Computed values

Task: estimate the DFT-r2SCAN result for MgSeO4 in I-4.
Answer: volume 18 Å³ per atom

Task: estimate the DFT (LDA) result for famatinite-type Cu3SbSe4.
Answer: volume 22 Å³ per atom
In the lab, it shows a volume of 22.59 Å³/atom (diffraction).

Task: estimate the HISS result for Pb2SnSSe2 in P-3m1 ((10-10)-plane biaxial strain: -2%).
Answer: volume 27 Å³ per atom

Task: estimate the r2SCAN+SOC result for NiPtPd8Bi2 in C2/m.
Answer: volume 16 Å³ per atom

Task: estimate the rev-vdW-DF2 result for SnTe in P4_2/mmc.
Answer: volume 40 Å³ per atom
As measured, SnTe (Fm-3m) has a volume of 31.11 Å³/atom (diffraction).

Q: What does DFT-HSE06 give for BaLaAu2Sn2 in C2/m?
A: The volume is 29 Å³ per atom.

Q: What does DFT-PBEsol give for CaMgZnAl in F-43m (at 3 GPa)?
A: The volume is 19 Å³ per atom.

Task: estimate the DFT (LDA) result for gamma′-GaSe.
Answer: volume 24 Å³ per atom
When GaSe (P63/mmc) is measured, the volume is 24.24 Å³/atom (diffraction).

Q: What does r2SCAN+D3(BJ) give for AlSCl in P-1?
A: The volume is 24 Å³ per atom.

Task: estimate the DFT-r2SCAN result for LiNi2P2 in I4/mmm (+3% biaxial strain in the (001) plane).
Answer: volume 13 Å³ per atom
Experiment gives unstrained LiNi2P2 (I4/mmm) a volume of 13.04 Å³/atom (diffraction).

Q: What does DFT-r2SCAN give for CuAl2-type Ta2Ni in I4/mcm?
A: The volume is 15 Å³ per atom.
Measurements on Ta2Ni (I4/mcm) find a volume of 15.69 Å³/atom (diffraction).

Q: What does DFT-r2SCAN give for Si3Ge4 in R-3m?
A: The volume is 22 Å³ per atom.

Task: estimate the rev-vdW-DF2 result for RhZnSn in F-43m.
Answer: volume 19 Å³ per atom

Task: estimate the DFT-PBEsol result for half-Heusler TiCoSb in F-43m ((001)-plane biaxial strain: +0.75%).
Answer: volume 17 Å³ per atom

Task: estimate the DFT-r2SCAN result for AcAg2BSe2S2 in C2.
Answer: volume 22 Å³ per atom

Q: What does DFT-HSE06 give for chalcopyrite ZnSiAs2 in I-42d?
A: The volume is 22 Å³ per atom.

Task: estimate the PET-OMat-S (machine-learned potential) result for Y2Co3Al in R-3m.
Answer: volume 16 Å³ per atom

Q: What does DFT-HSE06 give for Al2ZnGeN4 in I-4?
A: The volume is 11 Å³ per atom.

Task: estimate the DFT (LDA) result for 4H-ZnS (-1% [0001] uniaxial strain).
Answer: volume 18 Å³ per atom
Experimentally, unstrained ZnS (4-layer polytype, P63mc) has a volume of 19.81 Å³/atom (diffraction).

Q: What does SevenNet-0 (machine-learned potential) give for Ga3Al2P2Sb3 in R3m?
A: The volume is 26 Å³ per atom.

Task: estimate the DFT-r2SCAN result for TlSbTeO6 in P312 ((0001)-plane biaxial strain: +2%).
Answer: volume 17 Å³ per atom

Task: estimate the rev-vdW-DF2 result for Sn2PtSe6 in P-31m.
Answer: volume 26 Å³ per atom

Task: estimate the DFT (LDA) result for Ta4Si2CN in P-3m1.
Answer: volume 13 Å³ per atom

Q: What does PET-MAD-S 1.6 (machine-learned potential) give for Ti2MoC2Si in P-6m2?
A: The volume is 12 Å³ per atom.

Task: estimate the HSEsol result for Cu2GeS3 in Imm2 (-2.25% [010] uniaxial strain).
Answer: volume 18 Å³ per atom

Q: What does HSE12s give for CaPdF6 in Fm-3m?
A: The volume is 18 Å³ per atom.
Experiment gives CaPdF6 (R-3) a volume of 14.18 Å³/atom (diffraction).

Q: What does DFT-HSE06 give for Ga4C3 in R-3m ((0001)-plane biaxial strain: -1.6%)?
A: The volume is 12 Å³ per atom.

Q: What does PET-OMAD-S (machine-learned potential) give for ZrTiMo in P3m1?
A: The volume is 17 Å³ per atom.

Q: What does PET-MAD-S 1.6 (machine-learned potential) give for B4N3As in P3m1 (+1.2% biaxial strain in the (0001) plane)?
A: The volume is 8 Å³ per atom.

Q: What does r2SCAN+SOC give for PbBe7S5Se3 in P3m1?
A: The volume is 17 Å³ per atom.

Q: What does DFT-r2SCAN give for TiRhCu2 in P4/mmm?
A: The volume is 13 Å³ per atom.

Task: estimate the DFT-PBEsol result for AgInZrSe3 in P2_1/m.
Answer: volume 24 Å³ per atom